DFT results

| crystal | symmetry | case | experiment | theory | remark | highest-frequency Γ mode without LO–TO splitting [cm⁻¹] |
|---|---|---|---|---|---|---|
| tetragonal hafnium dioxide | - | - | HfO2 (monoclinic, P21/c): highest zone-centre phonon 774 cm⁻¹ (highest Raman-active mode, Raman spectroscopy) | PBE+D3(BJ) | without LO-TO splitting | 659 |
| zinc-blende titanium(III) nitride | - | - | - | optB88-vdW | without LO-TO splitting | 552 |
| ordered Ga0.75Al0.25 | I4/mmm, #139 | at 4 GPa | - | PBE | without LO-TO splitting | 221 |
| Cl1 N1 Zn2 | P3m1, #156 | +2% biaxial strain in the (0001) plane, other dimensions held | - | LDA | without LO-TO splitting | 623 |
| Zn3SSe2 | I-4m2 | -2% uniaxial strain along [001] | - | PBEsol | without LO-TO splitting | 294 |
| Pt2Si | I4/mmm | -1% biaxial strain in the (001) plane | - | PBE | without LO-TO splitting | 339 |
| Nb1 Ni4 | I4/m, #87 | - | - | PBEsol | without LO-TO splitting | 247 |
| 2H-tungsten(IV) selenide | - | +2.4% biaxial strain in the (0001) plane | unstrained WSe2 (P63/mmc): highest zone-centre phonon 310 cm⁻¹ (resonant Raman scattering) | PET-OMat-S+D3(BJ) (machine-learned potential) | without LO-TO splitting | 298 |
| Sc2O3 | R-3c | - | Sc2O3 (Ia-3): highest zone-centre phonon 669 cm⁻¹ (powder, Raman) | PBEsol | without LO-TO splitting | 638 |
| ordered InCl0.5I0.5 | Amm2, #38 | - | - | r2SCAN+rVV10 | without LO-TO splitting | 133 |
| Co3 Fe4 Pt1 | Cmmm, #65 | - | - | EAM (force field) | without LO-TO splitting | 311 |
| α-LiH2N | I-4 | -4.5% biaxial strain in the (110) plane | unstrained LiH2N (I-4): highest zone-centre phonon 3310 cm⁻¹ (powder, FT-IR transmission) | PBEsol | without LO-TO splitting | 3409 |
| C1 Ge4 | I-4m2, #119 | - | - | PBEsol | without LO-TO splitting | 542 |
| ordered Hg0.5Cd0.5Se | P3m1, #156 | on the lattice of HgMgSe2 | - | r2SCAN | without LO-TO splitting | 196 |
| hexagonal close-packed zirconium | - | -1.5% biaxial strain in the (10-10) plane | - | PET-OMat-S (machine-learned potential) | without LO-TO splitting | 153 |
| Co1 O4 Ti2 | Fd-3m, #227 | - | - | MACE-MPA-0 (machine-learned potential) | without LO-TO splitting | 489 |
| C1 Hf1 N1 V1 | R3m, #160 | - | - | PET-MAD-S 1.6 (machine-learned potential) | without LO-TO splitting | 704 |
| zinc-blende indium monoarsenide | F-43m, #216 | +2% biaxial strain in the (110) plane | unstrained InAs (zinc blende, F-43m): highest zone-centre phonon 218.7 cm⁻¹ (300 K, micro-Raman backscattering) | PBE | without LO-TO splitting | 196 |
| Hg1 Ti3 | Pm-3m, #221 | - | - | LDA | without LO-TO splitting | 245 |
| GeY2O4 | I4/mmm | - | - | MACE-MPA-0 (machine-learned potential) | without LO-TO splitting | 399 |
| mercury(II) sulfide | P3_221, #154 | on the lattice of HgSe | unstrained HgS (cinnabar, P3121): highest zone-centre phonon 347.6 cm⁻¹ (powder, Raman spectroscopy) | PET-OMat-S (machine-learned potential) | without LO-TO splitting | 339 |
| Al4 Cu2 Ni1 Ru1 | Pmmm, #47 | - | - | PET-OMat-S (machine-learned potential) | without LO-TO splitting | 399 |
| yttrium monoaluminate | R32, #155 | - | - | r2SCAN | without LO-TO splitting | 716 |
| hafnium(IV) silicate | C2/m, #12 | - | HfSiO4 (I41/amd): highest zone-centre phonon 1022 cm⁻¹ (powder, Raman spectroscopy) | PET-OMat-S (machine-learned potential) | without LO-TO splitting | 823 |
| ordered W0.5Mo0.5S2 | P-6m2, #187 | +2% uniaxial strain along [11-20], other dimensions held | - | GFN1-xTB (tight binding) | doubtful: it relaxed to a cell whose proportions differ from the given one's by over 8%; without LO-TO splitting | 438 |
| GeZnO2 | P3m1 | - | - | r2SCAN | without LO-TO splitting | 573 |
| Al1 As1 Ga2 P4 | P-4m2, #115 | - | - | MACE-MPA-0 (machine-learned potential) | without LO-TO splitting | 408 |
| MgCdSe2 | P63mc | - | - | PBE | without LO-TO splitting | 302 |
| Hf4 N3 V1 | P6_3/mmc, #194 | - | - | PET-OMat-S (machine-learned potential) | without LO-TO splitting | 516 |
| YGaAl2O6 | R32 | - | - | PBEsol | without LO-TO splitting | 772 |
| wurtzite GaSb | P63mc | -1% biaxial strain in the (0001) plane | unstrained GaSb (zinc blende, F-43m): highest zone-centre phonon 225.6 cm⁻¹ (Raman scattering) | PET-OMAD-S+D3(BJ) (machine-learned potential) | without LO-TO splitting | 230 |
| rock-salt niobium(IV) carbide | Fm-3m, #225 | +2.25% biaxial strain in the (001) plane, other dimensions held | unstrained NbC (Fm-3m): zone-centre TO phonon 17 THz (zone-centre optical mode, TO and LO not distinguished) | MEAM (force field) | without LO-TO splitting | 543 |